YAlO₃ (R3̄c), R3̄c starting geometry; GW (G0W0@PBEsol); calculated band gap: 7.26 eV
In₄AlN₅ (R3m); PBEsol0; calculated band gap: 1.51 eV
CdZn3S4 (Pm); HSE06@PBE; calculated band gap: 2.91 eV [experiment: Cd0.25Zn0.75S (alloy, P63mc): band gap 3.2 eV (film, optical absorption)]
rock-salt InN, +1.5% uniaxial strain parallel to [001]; SCAN; calculated band gap: 0.27 eV [experiment: unstrained InN (wurtzite, P63mc): band gap 0.7 eV (298 K, approximate)]
Ba₂TiSnO₆ (P4/mmm), -2% isotropic strain within the (110) plane; SCAN; calculated band gap: 3.11 eV
In₄PAs₃ (Pmm2), -2.4% isotropic strain within the (001) plane; PW91; calculated band gap: 0.00 eV
PbGeSiO₆ (P2), cell parameters taken from SnGeSiO₆; AM05; calculated band gap: 1.54 eV
SnGe₂SiO₈ (C2), +3% isotropic strain within the (100) plane; GW (G0W0@PBE); calculated band gap: 5.51 eV
GeSi2O6 (C222), +2.4% biaxial strain in the (001) plane, other dimensions held; HSE06@PBE; calculated band gap: 6.22 eV
NbVSi₂ (Immm); r²SCAN; calculated band gap: 0.00 eV
MnCdCu4Si2Se8 (Pm); mBJ; calculated band gap: 1.10 eV
MgI₂ (R3̄m); GW (G0W0@PBEsol); calculated band gap: 4.81 eV